Calculated properties

compound & space group & system & functional & remark & top zone-centre optical mode [cm^-1] & experiment \\
\hline
Zr$_{4}$CN$_{3}$ & R$\bar{3}$m & pressure: 6 GPa & GGA-PBEsol & without LO-TO splitting & 620 & - \\
Au$_{4}$Mn & I4/m & keeping the TiAu$_{4}$ lattice & r²SCAN & without LO-TO splitting & 161 & - \\
Mg5ZnS2Se2Te2 & P1 & - & GGA-PBEsol & without LO-TO splitting & 335 & - \\
CdBe$_{4}$Te$_{5}$ & I$\bar{4}$m2 & uniaxially strained by +1.6% along [001], zero transverse strain & HSE & without LO-TO splitting & 516 & - \\
tetragonal rutile SnO$_{2}$ & - & uniaxially strained by +1.6% along [110] & GGA-PBEsol & without LO-TO splitting & 720 & unstrained SnO2 (rutile, P42/mnm): highest zone-centre phonon 779.2 cm⁻¹ (powder, Raman) \\
TaRb$_{2}$FrO$_{4}$ & I$\bar{4}$2m & (001) plane strained biaxially by +2% & GGA-PBEsol & without LO-TO splitting & 813 & - \\
Pt4Pd6LiAu & I4/mmm & - & MACE-MPA-0 (machine-learned potential) & without LO-TO splitting & 300 & - \\
Pb2STe & I-42d & - & LDA & without LO-TO splitting & 202 & - \\
CmNi$_{2}$ & Fd$\bar{3}$m & - & r²SCAN & not the ground state; without LO-TO splitting & 255 & - \\
ZrCu2Hg & Fm-3m & on the lattice of ZrCu2Zn & PBEsol+SOC & without LO-TO splitting & 238 & - \\
Pt2AuAl & P4/mmm & - & HSE & without LO-TO splitting & 198 & - \\
tetragonal Fe$_{2}$B & I4/mcm & pressure: 16 GPa & r²SCAN & without LO-TO splitting & 630 & - \\
InPO$_{4}$ & I$\bar{4}$ & - & r²SCAN & without LO-TO splitting & 1036 & - \\
CoTaNb & Imma & - & MACE-MPA-0 (machine-learned potential) & without LO-TO splitting & 226 & - \\
Zn$_{2}$Hg$_{2}$Se$_{3}$Te & C2 & - & MACE-MPA-0 (machine-learned potential) & without LO-TO splitting & 188 & - \\
Sn$_{2}$Ru & I4/mcm & (100) biaxial strain, ε$_{∥}$ = +1.6%, ε$_{⊥}$ = 0 & HSE & without LO-TO splitting & 220 & - \\
AlGa$_{3}$N$_{3}$As & Pm & (001) plane strained biaxially by -2.4% & SevenNet-0 (machine-learned potential) & doubtful: it relaxed to a cell whose proportions differ from the given one's by over 8%; without LO-TO splitting & 686 & - \\
Al$_{3}$VZr$_{2}$ & R$\bar{3}$m & uniaxially strained by -2.4% along [0001] & PET-OMat-S (machine-learned potential) & without LO-TO splitting & 446 & - \\
Pd3Hg & I4/mmm & - & PET-OMAD-S (machine-learned potential) & without LO-TO splitting & 196 & - \\
NbZrGe2As2 & P4mm & on the lattice of HfZrGe2As2 & r²SCAN & without LO-TO splitting & 239 & - \\
Li$_{3}$NaB$_{2}$F$_{10}$ & C2/m & (001) biaxial strain, ε$_{∥}$ = +1%, ε$_{⊥}$ = 0 & GGA-PBEsol & without LO-TO splitting & 1071 & - \\
Cu$_{4}$Ra$_{2}$AsP$_{3}$ & Amm2 & - & PET-MAD-S 1.6 (machine-learned potential) & without LO-TO splitting & 281 & - \\
Cd$_{3}$Be$_{2}$SSe$_{4}$ & Imm2 & - & r²SCAN & without LO-TO splitting & 502 & - \\
Cr$_{3}$Nb & Immm & - & GGA-PBEsol & without LO-TO splitting & 334 & - \\
GaInPSb & P2$_{1}$/m & - & GGA-PBEsol & without LO-TO splitting & 313 & - \\
Hg$_{2}$Be$_{2}$STe$_{3}$ & Pmm2 & (001) plane strained biaxially by -1% & r²SCAN & without LO-TO splitting & 493 & - \\
SnCaBaSb$_{2}$ & Cmc2$_{1}$ & - & r²SCAN & without LO-TO splitting & 207 & - \\
AlSCl & P3m1 & +1% uniaxial strain along [1-100] & PET-OMAD-S+D3(BJ) (machine-learned potential) & without LO-TO splitting & 570 & - \\
SnZrSSe$_{3}$ & Cm & - & rVV10 & doubtful: it relaxed to a cell whose proportions differ from the given one's by over 8%; without LO-TO splitting & 286 & - \\
Cu$_{2}$PdNi$_{5}$ & I4/mmm & - & r²SCAN & without LO-TO splitting & 306 & - \\
IrPS & P2$_{1}$3 & - & r²SCAN & without LO-TO splitting & 473 & - \\
Hg$_{3}$SeTe$_{2}$ & P$\bar{4}$m2 & - & GGA-PBEsol & without LO-TO splitting & 152 & - \\